With PBEsol, we obtain for GaAl2As2P [Cm] (remark: doubtful) an electron effective mass of 0.32 electron masses.

With PBEsol, we obtain for SnGeSe4 [P-42c] a bulk modulus of 21 GPa.

Calculations on A15 PdTi$_{3}$ with PET-OMat-S (machine-learned potential) yield a highest zone-centre vibration of the computed cell of 301.5 cm⁻¹.

Calculations on CdMgLi$_{2}$Sb$_{2}$ [P$\bar{4}$m2] with LAK yield a formation energy of -0.50 eV per atom.

With r2SCANh+SOC, we obtain for HP-bismuth oxide (biaxial ε$_{∥}$ = +1.6%, (10$\bar{1}$0) plane) a calculated smallest direct gap of 2.724 eV, an energy relative to the unstrained cell of 2.224 meV/atom and a mean in-plane stress, positive in tension of 1.296 GPa. In the lab, unstrained Bi2O3 (β, tetragonal, P-421c) shows a band gap of 2.58 eV.

With r2SCAN+D3(BJ), we obtain for TiZrHfO$_{6}$ [P3m1] a lowest optical phonon at the zone centre (negative if imaginary) of -233.6 cm⁻¹.

Calculations on BiPbPtO$_{6}$ [P312] with LDA yield a density of states within about 0.2 eV of the Fermi level of 0.340 states/eV per atom.

With PBEsol+DMFT, we obtain for ZnRh2Pt [I4/mmm] a largest lasting moment of a d shell in the paramagnet of 0.111 μB, a largest instantaneous moment of a d shell of 1.225 μB and a mass enhancement of the quasiparticles of 1.157.

Calculations on V [Im-3m] (+0.75% uniaxial strain along [111]) with BLYP yield a volume of 13.9 Å³ per atom. When unstrained V (Im-3m) is measured, the volume is 13.88 Å³/atom (diffraction).

Calculations on L12 PtPd3 [Pm-3m] with PBEsol yield a density of states within about 0.2 eV of the Fermi level of 1.919 states/eV per atom, a mean Fermi velocity of 2.824 10⁵ m/s, a Drude plasma energy (mean over directions) of 7.213 eV and a resistivity times mean free path, ρλ (mean over directions) of 4.250 10⁻¹⁶ Ω m².

With r2SCAN, we obtain for VGa$_{3}$InSb$_{5}$ [R3m] a density of states within about 0.2 eV of the Fermi level of 0.153 states/eV per atom, a spin polarisation near the Fermi level of 60.71 % and a largest spin moment on one atom of 2.237 μB.

Calculations on V$_{3}$WC$_{4}$ [Pmm2] (lattice fixed to that of WMo$_{3}$C$_{4}$) with HISS yield a density of states within about 0.2 eV of the Fermi level of 0.420 states/eV per atom.

Calculations on Sn2CGe [P63mc] (-2.4% biaxial strain in the (10-10) plane) with PET-OMat-S (machine-learned potential) yield an energy relative to the unstrained cell of 9.790 meV/atom and a mean in-plane stress, positive in tension of -2.934 GPa.

With r2SCAN, we obtain for Sr$_{2}$RbO$_{6}$I [R$\bar{3}$] a hole mass (harmonic mean over directions) of 2.845 m_e.

Calculations on Hf$_{3}$S$_{2}$Se$_{3}$Te [P3m1] (biaxial ε$_{∥}$ = -2.4%, (0001) plane) with rVV10 yield a volume of 24.7 Å³ per atom.

With r2SCAN, we obtain for PbLiP [P4/nmm] a hole mass (harmonic mean over directions) of 0.161 m_e.

Calculations on Hf$_{2}$PbBaO$_{6}$ [Imm2] with HSE06 yield a calculated smallest direct gap of 5.124 eV.

With PBEsol, we obtain for GaHg$_{2}$AgTe$_{4}$ [I$\bar{4}$2m] (biaxial ε$_{∥}$ = -2.4%, (001) plane) a lowest optical phonon at the zone centre (negative if imaginary) of 23.39 cm⁻¹.

With PBEsol, we obtain for Si$_{4}$S$_{7}$O [P1] (remark: without LO-TO splitting) a highest zone-center phonon of 963 cm⁻¹.

Calculations on Cu3Au-type SnPd$_{3}$ with PBEsol (remark: without LO-TO splitting) yield a highest zone-center phonon of 210 cm⁻¹.

Calculations on GaAlLa$_{2}$ [Pm] with r2SCAN yield a density of states within about 0.4 eV of the Fermi level of 0.938 states/eV per atom, a highest zone-centre vibration of the computed cell of 271.0 cm⁻¹ and an energy of mixing from LaGa and LaAl in the Cmcm structure of -5.752 meV/atom.

With r2SCAN-L, we obtain for NiCo$_{2}$Ta [P4/mmm] a magnetic moment of 0.21 μB per atom.

Calculations on CaBa [Fd$\bar{3}$m] (lattice fixed to that of BaSr) with HISS+SOC yield a calculated band gap of 0.00 eV.

With r2SCAN, we obtain for SnSrH$_{6}$ [Fm$\bar{3}$m] (remark: without LO-TO splitting) a highest zone-center phonon of 1829 cm⁻¹.

Calculations on Sn6STe5 [P-3m1] (-4.5% biaxial strain in the (10-10) plane) with N12 (remark: doubtful) yield an energy relative to the unstrained cell of 25.77 meV/atom.

With PBEsol, we obtain for Pt2GeSi [Cm] (on the lattice of Sn2GeSi) a density of states within about 0.2 eV of the Fermi level of 0.420 states/eV per atom, a Drude plasma energy (mean over directions) of 5.558 eV and a resistivity times mean free path, ρλ (mean over directions) of 12.84 10⁻¹⁶ Ω m².

Calculations on ZnCdTl$_{2}$F$_{6}$ [P4/mmm] (P = 2 GPa) with r2SCAN yield a lowest optical phonon at the zone centre (negative if imaginary) of 34.81 cm⁻¹, a mean electronic relative permittivity of 3.183, a long-wavelength refractive index (mean over directions) of 1.784 and a birefringence (extraordinary less ordinary index) of 0.004.

Calculations on WSnSSe$_{3}$ [P3m1] with r2SCAN+rVV10 yield a volume of 22.3 Å³ per atom.

With PBEsol, we obtain for CdRh$_{5}$ [P4/mmm] (uniaxial strain ε = +1.2% along [110]) a volume of 14.3 Å³ per atom.

With LDA, we obtain for CH$_{5}$NO$_{2}$ [Pc] (P = 4 GPa) a volume of 6.8 Å³ per atom.

With HISS, we obtain for AlPt$_{3}$ [P$\bar{6}$m2] a volume of 14.7 Å³ per atom.

With rVV10, we obtain for Zr$_{3}$SSe$_{5}$ [P3m1] (P = 2 GPa) (remark: without LO-TO splitting) a highest zone-center phonon of 305 cm⁻¹.